First-principles data

According to r2SCAN, GaAgTi in P4/nmm has a volume of 16.4 Å³ per atom.

At the r2SCAN level, Sr2IrGa in R3m shows a volume of 33.0 Å³ per atom.

According to MACE-MPA-0 (machine-learned potential), PdMo in Pmma has a volume of 15.3 Å³ per atom.

According to PET-MAD-S 1.6 (machine-learned potential), SnIn2Sc3 in P4/mmm has a volume of 22.2 Å³ per atom.

According to PBEsol, Bi2BeCs4 in R-3m has a volume of 50.4 Å³ per atom.

According to SevenNet-l3i5 (machine-learned potential), BiZn2S in R-3m has a volume of 21.2 Å³ per atom.

At the B3PW91 level, GaBa2SbO6 in Fm-3m shows a volume of 13.1 Å³ per atom.

According to r2SCAN, NaCl-type lanthanum monoxide (+1.5% (001) biaxial strain) has a volume of 17.4 Å³ per atom.

At the SevenNet-0 (machine-learned potential) level, RuMoTi2 in P4/mmm shows a volume of 15.3 Å³ per atom.

According to MACE-MPA-0 (machine-learned potential), Mn3CuN (manganese copper nitride) in P-4m2 (remark: doubtful) has a volume of 11.1 Å³ per atom.

According to PBEsol, SnNi2Y2 in Immm has a volume of 19.3 Å³ per atom.

According to HSE06, CuPdO2 in R-3m has a volume of 11.1 Å³ per atom.

According to HSE06, LaAlSe2 in Pmn21 has a volume of 24.2 Å³ per atom.

At the PBEsol level, TiLi2K2Se4 in C222 shows a volume of 26.2 Å³ per atom.

At the LDA+U level, HfAg3LiSe4 in P-43m shows a volume of 24.1 Å³ per atom.

At the PBEsol level, AlGaB3N5 in R3m (under 20 GPa pressure) shows a volume of 7.3 Å³ per atom.

At the r2SCAN+rVV10 level, Ga6Co3Ru2Fe in C2/m shows a volume of 12.2 Å³ per atom.

According to HSE06+D3(BJ), CdO in Fm-3m has a volume of 12.6 Å³ per atom. As measured, it has a volume of 12.94 Å³/atom (diffraction).

At the PBEsol level, Mn2AlGe in I4mm shows a volume of 13.2 Å³ per atom.

At the rSCAN level, Co3Ge in Pm-3m shows a volume of 11.4 Å³ per atom.

According to TM, Ru2Al3 in P-3m1 has a volume of 15.3 Å³ per atom.

At the r2SCAN level, Zr2ScMgC in P4/mmm shows a volume of 19.4 Å³ per atom.

According to AM05, GeS2 (germanium(IV) sulfide) in I-42d has a volume of 24.8 Å³ per atom. In the lab, GeS2 (I-42d) shows a volume of 22.88 Å³/atom (diffraction).

At the rVV10 level, AuTe2S in Cm shows a volume of 27.5 Å³ per atom.

According to HSE06, Al3TaNi2 in Cmmm has a volume of 13.6 Å³ per atom.

According to HSE03, YAgTe2 in R3m has a volume of 37.5 Å³ per atom.

According to rVV10, VZrSe2Te2 in P3m1 has a volume of 26.2 Å³ per atom.

At the r2SCAN level, CdMn4Nb in F-43m shows a volume of 16.7 Å³ per atom.

According to LDA, Cd3MgS2TeSe in Cm has a volume of 26.9 Å³ per atom.

According to PBEsol, cubic manganese hexafluorozirconate (-1% (001) biaxial strain) has a volume of 17.0 Å³ per atom.

At the LDA level, PdYLiSi in F-43m shows a volume of 15.8 Å³ per atom.

According to r2SCAN+SOC, CdZn3SeTe3 in Amm2 has a volume of 28.6 Å³ per atom.